Zn₂CuCaSe₄ (No. 121), -1.2% uniaxial strain along [110]; PBEsol; average volume per atom 24.3 A^3/atom
TiCa₄N₄ (No. 2), -1% uniaxial strain along [001]; PBEsol; average volume per atom 15.3 A^3/atom; vs observed: unstrained TiCa4N4 (P-1): volume = 15.77 Å³/atom (diffraction)
HfSnPt2Se8 (P2/m), -0.75% biaxial strain in the (001) plane; rev-vdW-DF2; average volume per atom 23.4 A^3/atom
CsCl-type InPd, +3.6% biaxial strain in the (110) plane; LDA; average volume per atom 17.4 A^3/atom